[r2SCAN meta-GGA] Rb2CuF5 [Pnma]: calculated direct band gap = 1.80 eV
[r²SCAN+rVV10] SrCa3O4 [Pm-3m]: E_form = -3.18 eV/atom
[a fit to the RPA's screening (on r²SCAN's bands)] colquiriite lithium calcium aluminum fluoride: range-separation parameter of the model dielectric function = 1.48 Å⁻¹
[r2SCAN meta-GGA] SrCd2As2 [P-3m1], (10-11) facet: ionization energy = 3.94 eV
[r²SCAN+rVV10] spiroffite (Mn2Te3O8): mean atomic volume = 15.3 Å^3/atom; vs expt.: volume = 15.67 Å³/atom (diffraction)
[RPBE] Li2IrSi3 [P63/mmc], (10-10) surface: adsorption energy of atomic nitrogen at the GGA-RPBE level = -0.70 eV
[HSE06 hybrid DFT] NZP-type BaTi4(PO4)6: mean atomic volume = 13.3 Å^3/atom
[r2SCAN meta-GGA] Ta3W [Immm], O interstitial (O_i): single-atom oxygen binding energy in the host = 3.40 eV, relaxation volume Ω_rel of an interstitial oxygen atom = 6.2 Å³, change in total cell magnetisation on addition of one oxygen atom = 0.00 μB
[r²SCAN+rVV10] OsAl15Bi8As8 [C2] (remark: the magnetic order is undecided): maximum magnetic moment on an individual atom = 0.46 μB, saturation magnetization = 0.01 T, abs((N_↑ − N_↓)/(N_↑ + N_↓)) at EF = 88 %, energy change from FM to the most stable non-FM ordering = 0.0 meV per magnetic atom
[r2SCAN meta-GGA] Al15Ge16O45(BO3) [P3]: theoretical density = 4.17 g/cm³, energy relative to competing phases = 48 meV/atom, cohesive energy = 5.64 eV/atom
[r²SCAN+rVV10] Sn2Te2Se [R-3m]: magnetization M = 0.00 μ_B/atom
[HSE06 hybrid DFT] SrZn2O3 [Cmc21]: calculated direct band gap = 3.30 eV
[HSE06, as a correction to r²SCAN+rVV10] CuAlTeS [Cc], (010) facet: HSE06 ionization potential of the most stable surface = 5.90 eV, EA (HSE06) = 3.42 eV
[r²SCAN+rVV10] Sc2GeO2 [I4/mmm]: theoretical density = 4.13 g/cm³, energy relative to competing phases = 251 meV/atom, cohesive energy = 6.24 eV/atom, DOS at the Fermi level = 0.24 per eV per atom
[r²SCAN0] Lu8Y7MoO24 [P-3m1]: calculated Eg = 3.64 eV
[PET-MAD, on structures that it relaxed and DFT didn't] alpha-boron trioxide, (01-11) facet (remark: on (01−11), with the saddle 0.21 eV below the gas): MLIP activation barrier Ea for H2O dissociation from the gas phase at MLIP-optimized geometries = 0.00 eV